Crystal & Space group & Case & Method & Result & measured \\
\hline
Zn$_4$Pd$_2$Sr & Pnma, orthorhombic & - & r2SCAN meta-GGA & atomic volume 18 Å³/atom & - \\
GaCo$_2$ & Pnma, orthorhombic & - & r2SCAN meta-GGA & magnetic moment per atom 1.0 μB/atom & - \\
Ga$_6$Cu$_6$Pu & Immm, orthorhombic & - & r2SCAN meta-GGA & atomic volume 14 Å³/atom & - \\
U$_3$SrK$_4$O$_{12}$ & Im$\bar{3}$m, cubic & - & r2SCAN meta-GGA & atomic volume 16 Å³/atom & volume 16.23 Å³/atom (diffraction) \\
Mo$_3$KSe$_3$ & P6$_3$/m, hexagonal & - & HSE06 hybrid DFT & computed band gap 0.0 eV & - \\
V$_7$P$_6$O$_{24}$ & P$\bar{1}$, triclinic & element: V & PBEsol+U+V (U and V by linear response) & maximum local magnetic moment (PBEsol+U+V) 2.28 Bohr magnetons & - \\
Hf4Zr3N8 & C2/m & neutral N vacancy, N-rich & r2SCAN meta-GGA & E$_{form}$ 3.8 eV & - \\
MgZr2N3 & Pnma & (010) surface & r2SCAN meta-GGA & surface energy γ 1.4 J m⁻² & - \\
Ga$_4$Nb$_2$Y & I4/mmm, tetragonal & (110)-oriented surface & the study of adsorption in HSE06+D4 (starting from r2SCAN's structures) & adsorption energy ΔE_N calculated with HSE06+D4 -1.68 eV & - \\
Al$_2$Fe$_{21}$B$_6$ & Fm$\bar{3}$m, cubic & - & revTPSS & formation enthalpy -0.2 eV atom⁻¹ & - \\
Dy3CuSnSe7 & P63 & - & r2SCAN+rVV10 & atomic volume 24 Å³/atom & - \\
V$_3$Mn$_2$O$_8$ & C2/m, monoclinic & - & r2SCAN+U & energy to create one oxygen vacancy on a crystal facet 3.96 eV & - \\
RuLaSi$_3$ & I4mm, tetragonal & (101)-oriented surface & r2SCAN meta-GGA & surface energy γ 1.5 J m⁻² & - \\
Ti2NiB2 & Cmmm & - & r2SCAN meta-GGA & atomic volume 10 Å³/atom & - \\
Y3C & P-3m1 & - & rev-vdW-DF2 & formation enthalpy -0.2 eV atom⁻¹ & - \\
Zn$_2$Ti$_4$O & C2/m, monoclinic & (001)-oriented surface & r2SCAN meta-GGA & vacuum work function 4.0 eV & - \\
AlB2-type chromium diboride & - & (11$\bar{2}$2)-oriented surface & r2SCAN meta-GGA & surface energy γ 2.3 J m⁻² & - \\
HfO2 & Pbcn & neutral Hf vacancy, Hf-rich & r2SCAN meta-GGA & E$_{form}$ 17.1 eV & - \\
PdBaF$_4$ & I4/mcm, tetragonal & - & r2SCAN meta-GGA & formation enthalpy -2.8 eV atom⁻¹ & - \\
IrLaSi & P2$_1$3, cubic & - & r2SCAN meta-GGA & shear modulus 24 GPa; Young's modulus 67 GPa & - \\
double perovskite strontium magnesium tungstate & I4/m, tetragonal & - & HSE06 with spin-orbit coupling where it matters, at 300 K & m*$_{DOS}$,e (HSE06) 3.63 m0 & - \\
AlSmSrO$_4$ & Cmcm, orthorhombic & (001)-oriented surface & r2SCAN meta-GGA & surface energy γ 1.3 J m⁻² & - \\
Zn$_2$YbAs$_2$ & P$\bar{3}$m1, trigonal & - & r2SCAN meta-GGA & atomic volume 20 Å³/atom & - \\
WSrN$_3$ & P1, triclinic & - & HSE06 hybrid DFT & atomic volume 14 Å³/atom & - \\
V$_8$KO$_{14}$ & Pmc2$_1$, orthorhombic & - & r2SCAN meta-GGA & theoretical density 4.66 g/cc; energy above the convex hull of competing phases 160 meV atom⁻¹; cohesive energy (E$_{coh}$) 5.87 eV atom⁻¹; density of states at the Fermi energy 0.12 per eV per atom & - \\
Al4ZrO8 & C2/m & - & HSE06 hybrid DFT & formation enthalpy -3.2 eV atom⁻¹ & - \\
AlCo$_3$Fe$_2$ & P$\bar{3}$m1, trigonal & - & r2SCAN meta-GGA & largest atomic magnetic moment 3.00 Bohr magnetons; μ_0M_s 1.71 T; spin polarization ratio at the Fermi energy (absolute value) 100 %; lowest energy among non-FM spin configurations, referenced to FM 141 meV per magnetic atom & - \\
Pt$_3$CaO$_6$ & Cmmm, orthorhombic & - & r2SCAN+rVV10 & theoretical density 10.18 g/cc; energy above the convex hull of competing phases -42 meV atom⁻¹; cohesive energy (E$_{coh}$) 5.05 eV atom⁻¹ & - \\
Ta$_4$PdCo$_2$Se$_{12}$ & C2/m, monoclinic & (20$\bar{1}$)-oriented surface, without spin polarization & r2SCAN+rVV10 & surface energy γ 0.2 J m⁻² & - \\
KP$_3$O$_8$ & P$\bar{3}$, trigonal & - & r2SCAN meta-GGA & magnetic moment per atom 0.0 μB/atom & - \\
V$_{12}$O$_{29}$ & C2/m, monoclinic & - & r2SCAN meta-GGA & formation enthalpy -2.5 eV atom⁻¹ & - \\
SnCu$_4$P$_{10}$ & R3m, rhombohedral & - & r2SCAN+rVV10 & atomic volume 18 Å³/atom & - \\